First-principles data

Experimentally, H2NiO2 (P-3m1) has a band gap of 3.5 eV (powder, UV-Vis diffuse reflectance edge).
Q: What does hybrid DFT (HSE06) give for beta-H₂NiO₂?
A: The calculated Eg is 4.64 eV.